Calculated properties

Calculations on NiPdGe in P6̄2m with r²SCAN yield a bulk modulus B0 of 180 GPa. With r²SCAN, we obtain for VNiP in Pnma a bulk modulus B0 of 182 GPa. Calculations on Na₂CN₂ in C2/m with r²SCAN yield a bulk modulus B0 of 48 GPa. With r²SCAN, we obtain for V₄AlSiC₂ in P6̄m2 a bulk modulus B0 of 199 GPa. With r²SCAN, we obtain for Na2HgSiTe4 in I-4 a bulk modulus B0 of 22 GPa. Calculations on Cu2HgGeSeS3 in Cm with r²SCAN yield a bulk modulus B0 of 73 GPa. With r²SCAN, we obtain for BaPd₃Sn in Imma a bulk modulus B0 of 69 GPa. Calculations on NbCo₂B in P2₁/c with PBEsol yield a bulk modulus B0 of 284 GPa. Calculations on WAs₂ in C2/m with r²SCAN yield a bulk modulus B0 of 160 GPa. With r²SCAN, we obtain for YIn in Cmcm a bulk modulus B0 of 61 GPa. With r2SCAN+rVV10, we obtain for Y₅SbSe₄ in Immm a bulk modulus B0 of 81 GPa. Calculations on Ag₂InAlSe₂S₂ in C2 with r²SCAN yield a bulk modulus B0 of 57 GPa. Calculations on In₃Se₂S₂ in C2/m with PBEsol yield a bulk modulus B0 of 47 GPa. With r²SCAN, we obtain for AcOF in F4̄3m a bulk modulus B0 of 115 GPa. Calculations on Sc₂GeTe₄ in C2/m with r2SCAN+rVV10 yield a bulk modulus B0 of 43 GPa. Calculations on YCuIn₂ in Cmcm with r2SCAN+rVV10 yield a bulk modulus B0 of 82 GPa. With r²SCAN, we obtain for AlB2-type ScB₂ a bulk modulus B0 of 196 GPa. Experimentally, it has a bulk modulus of 196 GPa (powder, high-pressure X-ray diffraction). With r2SCAN+U, we obtain for β-Mn₂V₂O₇ a bulk modulus B0 of 100 GPa. Calculations on Mn3Co4Ga in I4/mmm with r²SCAN yield a bulk modulus B0 of 198 GPa. Calculations on C₆Te₂F₁₂ in P2₁/c with r²SCAN yield a bulk modulus B0 of 6 GPa. Calculations on NaHf₃N₄ in P6₃/mmc with r²SCAN yield a bulk modulus B0 of 165 GPa. With r2SCAN+rVV10, we obtain for Rh2In2Sn in P-3m1 a bulk modulus B0 of 141 GPa. With r²SCAN, we obtain for GdFe₂Si₂ in I4/mmm a bulk modulus B0 of 126 GPa. With r2SCAN+rVV10, we obtain for ordered InAs₀.₅P₀.₅ in P4̄m2 a bulk modulus B0 of 65 GPa.